DFT results

Formula & Space group & Case & lab value & Method & Remark & Calculated band-gap energy [eV] \\
\hline
LuGaGe & P-6m2 & on the lattice of NdGaGe & - & DFT-PBEsol & - & 0.00 \\
HfTi3O8 & Pmm2 & - & - & vdW-DF-cx & - & 3.06 \\
MgB2H8 & P-3m1 & - & - & DFT-HSE06 & - & 6.15 \\
rhombohedral indium aluminum antimonide (InAlSb$_2$) & R3m, No. 160 & -2% uniaxial strain along [0001] & - & DFT-PBE & - & 0.32 \\
rutile vanadium dioxide & P4$_2$/mnm, No. 136 & +2.4% biaxial strain in the (110) plane & unstrained VO2 (P21/c): band gap = 0.6 eV & DFT-PBEsol & - & 0.00 \\
PbSi5N8 & R-3m & - & - & HSE06@PBE & - & 2.10 \\
tetragonal hafnium germanate & P-42$_1$m, No. 113 & +1.2% biaxial strain in the (001) plane & - & PBE0@PBE & - & 4.97 \\
tetragonal intermetallic V$_2$MnRu & P4/mmm, No. 123 & on the lattice of V2MnCo & - & vdW-DF-cx & - & 0.00 \\
tetragonal NbNO & I4$_1$md, No. 109 & at 8 GPa & NbNO (P21/c): band gap = 2.1 eV (film) & GW (G0W0@PBEsol) & - & 1.82 \\
orthorhombic hafnium tin oxide (HfSnO$_4$) & Pmma, No. 51 & -4.5% biaxial strain in the (100) plane, other dimensions held & - & PBEsol0 & - & 5.91 \\
rhombohedral Fe$_3$AsO$_7$ & R3m, No. 160 & spins ferromagnetic & - & HSEsol & - & 2.96 \\
monoclinic CdZnAs$_2$S$_7$ & C2, No. 5 & on the lattice of CdZnV2S7 & - & DFT-PBE & - & 0.80 \\
cubic aluminum indium nitride (Al$_3$InN$_4$) & Pm-3m, No. 221 & at 6 GPa & - & HSE06@PBE & - & 3.47 \\
tetragonal magnesium ferrite & I4$_1$/amd, No. 141 & - & - & DFT-PBE & - & 0.00 \\
orthorhombic scandium lead niobium oxide (ScPb$_2$NbO$_6$) & Amm2, No. 38 & +2% biaxial strain in the (100) plane & unstrained ScPb2NbO6 (alloy, Pm-3m): band gap = 3.2 eV (optical absorption edge) & HSEsol & - & 3.77 \\
GeBiInTe$_4$ & - & free-standing 2D crystal, -0.5% biaxial strain in its plane & - & PBE0 & doubtful: the k-points may have missed a band edge, or a crossing of bands & 1.38 \\
tetragonal intermetallic ThBi$_2$ & P4/nmm, No. 129 & - & - & DFT-PBEsol & - & 0.00 \\
MgZnO2 & R-3m & - & Mg0.5Zn0.5O (alloy): band gap = 4.5 eV (film, metastable solid solution) & DFT-r2SCAN & - & 3.34 \\
rhombohedral potassium tantalum niobium oxide (K$_2$TaNbO$_6$) & R3m, No. 160 & -2.25% biaxial strain in the (0001) plane & unstrained KTa0.5Nb0.5O3 (alloy): band gap = 3.6 eV & DFT-PBEsol & - & 2.09 \\
HgZnS2 & P63mc & - & - & TPSS & - & 0.56 \\
rhombohedral sodium niobate & R3m, No. 160 & - & NaNbO3 (Pbcm): band gap = 3.48 eV & GLLB-SC & - & 4.50 \\
chalcopyrite CdSiAs2 & I-42d & - & band gap = 1.6 eV & DFT-PBEsol & - & 0.58 \\
tetragonal barium bismuth niobium oxide (Ba$_2$BiNbO$_6$) & P4/mmm, No. 123 & at 4.5 GPa & Ba2BiNbO6 (double perovskite, R-3): band gap = 2.8 eV (film, 300 K, UV-vis-NIR absorption) & DFT (LDA) & - & 0.00 \\
tetragonal scandium aluminum nitride (Sc$_3$AlN$_4$) & P4/mmm, No. 123 & +2.4% uniaxial strain along [110], other dimensions held & - & HSEsol & - & 1.05 \\